HSE06 predicts that tetragonal Ba2SrWO6 (space group I4/m) has a net magnetic moment of 0.0 μB per atom.
r2SCAN gives monoclinic MnFe3Ge2 (space group P2_1/m) a formation energy of 0.0 eV per atom.
PBEsol, with the gap widened to HSE06's predicts that orthorhombic ZnBe3Se4 (space group Pmn2_1) (carriers: holes) has an electronic permittivity with the gap widened to HSE06's of 5.7 and a static permittivity with the gap widened to HSE06's of 7.7.
r2SCAN gives a tetragonal ordered Hf0.5Ti0.5Nb2(101) slab (space group P4/mmm) a work function of 3.5 eV.
r2SCAN gives PtCu3Be4 (space group I4/mmm) a computed band gap of 0.0 eV.
r2SCANh predicts that rhombohedral NaNbO3 (space group R-3) has a computed least direct gap of 5.43 eV, a computed band gap with spin-orbit coupling of 5.40 eV, a density of 4.20 g/cm³ and an energy above competing phases of 28 meV/atom. Experimentally, NaNbO3 (Pbcm) has a smallest direct gap of 4.45 eV (295 K, spectroscopic ellipsometry) and a band gap of 3.4 eV (approximate typical value). Experimentally, NaNbO3 (natroniobite) has a density of 4.4 g/cm³ (natural mineral, specific gravity).
r2SCAN gives hexagonal Mn3Co3Ge2Si (space group P-62m) a shear modulus of 71 GPa and a Young's modulus of 184 GPa.
r2SCAN+U gives Mg2Mo3O8 (space group P63mc) a lattice thermal conductivity along a at 300 K by the Boltzmann equation in r2SCAN+U of 22.63 W/(m K), a lattice thermal conductivity along b at 300 K by the Boltzmann equation in r2SCAN+U of 22.63 W/(m K), a lattice thermal conductivity along c at 300 K by the Boltzmann equation in r2SCAN+U of 12.07 W/(m K), a lattice thermal conductivity in its best direction at 300 K by the Boltzmann equation in r2SCAN+U of 22.63 W/(m K), a free path beyond which half of the heat is carried at 300 K by the Boltzmann equation in r2SCAN+U of 78.2 nm and a mean lattice thermal conductivity with one isotope of each element at 300 K by the Boltzmann equation in r2SCAN+U of 20.16 W/(m K).